Simulation summary

Task: estimate the PBEsol result for Sc2YLaO6 (P4/mmm).
Answer: lowest optical phonon at the zone centre (negative if imaginary) -211.4 cm⁻¹

Q: What does PBE give for ordered Sc0.5In0.25Ga0.25N (Pmm2) (+0.5% (001) biaxial strain)?
A: The volume is 11.6 Å³/atom.

Task: estimate the PBE result for InAg4Ge (P-6m2).
Answer: density 8.912 g/cm³, mean distance to the nearest neighbour 2.806 Å, lattice constant a 4.766 Å, lattice constant c 5.863 Å and mean distance from the Ag site to its first shell of neighbours 3.044 Å

Task: estimate the PBEsol result for SrZn2P2 (P-3m1) (+4.5% shear strain between [11-20] and [0001]).
Answer: lowest optical phonon at the zone centre (negative if imaginary) 82.10 cm⁻¹

Task: estimate the Tersoff (force field) result for Ge5Si9 (R3m) (-1.5% uniaxial strain along [0001]).
Answer: volume 20.7 Å³/atom

Task: estimate the PET-OMat-S (machine-learned potential) result for PbAu2S3 (Cc) (remark: doubtful).
Answer: volume 35.4 Å³/atom

Q: What does r2SCAN give for ordered Ge0.5Si0.5O2 (Cc) (using the SnSiO4 cell parameters) (remark: doubtful)?
A: The hole mass (harmonic mean over directions) is 3.198 m_e.

Task: estimate the PBE result for VTaK2O6 (P4/mmm) (using the K2TaNbO6 cell parameters).
Answer: lowest optical phonon at the zone centre (negative if imaginary) -591.3 cm⁻¹

Q: What does PBE give for ordered Mn3Al0.5Ga0.5C (Fm-3m) (-0.8% uniaxial strain parallel to [111])?
A: The lattice constant a is 7.615 Å, the density is 6.775 g/cm³, the mean distance to the nearest neighbour is 2.060 Å, the shortest distance from Al to its first shell of neighbours is 2.683 Å, the longest distance from Al to its first shell of neighbours is 2.702 Å and the mean transverse strain is 0.239 %.

Task: estimate the r2SCAN+rVV10 result for SnCdS2 (Cm) (on the lattice of SnZnS2).
Answer: theoretical smallest direct gap 1.330 eV

Q: What does SevenNet-0 (machine-learned potential) give for Zr2NbN3 (P-3m1)?
A: The volume is 11.9 Å³/atom.

Task: estimate the r2SCAN result for KNa2Cl3 (Immm) (remark: without LO-TO splitting).
Answer: highest zone-center phonon 222 cm-1

Q: What does HSE06 give for BiSbS3 (Cm)?
A: The theoretical band gap is 1.16 eV.

Q: What does PET-OMat-S (machine-learned potential) give for In3Ag3Mg2 (P-6m2) (remark: without LO-TO splitting)?
A: The highest zone-center phonon is 232 cm-1.

Q: What does LDA give for Li6F5Br (P2/m) (at 4 GPa) (remark: doubtful)?
A: The hole mass (harmonic mean over directions) is 0.544 m_e.

Q: What does PW91 give for AlBN2 (Cm)?
A: The theoretical band gap is 2.27 eV.

Task: estimate the PET-OMat-S (machine-learned potential) result for Al3GaIn2N6 (Cm).
Answer: formation energy -0.76 eV/atom

Task: estimate the PBEsol result for C15 Cr2Nb (+3% (001) biaxial strain).
Answer: volume 13.8 Å³/atom
Experimentally, unstrained Cr2Nb (Fd-3m) has a volume of 14.13 Å³/atom (diffraction).

Q: What does PBEsol give for Cr2F5 (C2/c)?
A: The volume is 12.3 Å³/atom.
When it is measured, the volume is 12.85 Å³/atom (diffraction).

Q: What does GFN1-xTB (tight binding) give for TiS3 (P21/m) (+1.5% (001) biaxial strain)?
A: The hole mass (harmonic mean over directions) is 1.225 m_e.
In experiments on unstrained TiS3 (P21/m), the hole mass is 0.95 m_e (along b, nano-ARPES).

Task: estimate the r2SCAN result for BiOF (Pbcm).
Answer: density 9.176 g/cm³, mean distance to the nearest neighbour 2.344 Å, lattice constant a 6.205 Å, lattice constant b 5.356 Å, lattice constant c 5.314 Å and shortest distance from Bi to another atom 2.254 Å
As measured, BiOF (E0_1 type, P4/nmm) has a density of 9.1 g/cm³.

Q: What does PBEsol give for rutile-type ZrO2 (P42/mnm)?
A: The elastic constant C33 is 450.8 GPa and the elastic constant C44 is 93.54 GPa.

Task: estimate the PBE+D3(BJ) result for InAgCl4 (C2/m) (+0.75% (100) biaxial strain).
Answer: volume 25.3 Å³/atom

Task: estimate the PBE result for ordered Hf0.5Zr0.5N (C2/m) (-3% uniaxial strain parallel to [001]).
Answer: density of states within about 0.2 eV of the Fermi level 0.271 states/eV per atom, energy relative to the unstrained cell 15.27 meV/atom and uniaxial stress, positive in tension -13.62 GPa

Task: estimate the PBEsol result for AlGa2N2Sb (P3m1).
Answer: density of states within about 0.2 eV of the Fermi level 0.231 states/eV per atom

Task: estimate the PBEsol result for Mo2Nb (Fmmm) (remark: without LO-TO splitting).
Answer: highest zone-center phonon 238 cm-1

Task: estimate the PBEsol result for PbSnGe2 (P-4m2) (remark: doubtful).
Answer: density of states within about 0.2 eV of the Fermi level 0.106 states/eV per atom

Task: estimate the WC result for Ni2MnIn (Fm-3m).
Answer: density of states within about 0.2 eV of the Fermi level 0.665 states/eV per atom, mean Fermi velocity 4.656 10⁵ m/s, spin polarisation near the Fermi level -34.45 % and largest spin moment on one atom 3.471 μB
When it is measured, the ordered moment is 3.7 μB (for Mn, 15 K, XMCD).

Task: estimate the LDA result for ordered CrS0.5Se0.5 (P4mm).
Answer: volume 16.7 Å³/atom

Q: What does PBEsol give for VSn3S8 (Pmm2)?
A: The density of states within about 0.4 eV of the Fermi level is 0.372 states/eV per atom, the spin polarisation near the Fermi level is 4.56 % and the largest spin moment on one atom is 1.065 μB.

Q: What does PBE give for RbCsPtI6 (F-43m) (remark: doubtful)?
A: The hole mass (harmonic mean over directions) is 0.755 m_e.

Q: What does PBE+U give for MoLa2MgO6 (R-3)?
A: The density of states within about 0.2 eV of the Fermi level is 0.449 states/eV per atom, the spin polarisation near the Fermi level is 100 % and the largest spin moment on one atom is 1.802 μB.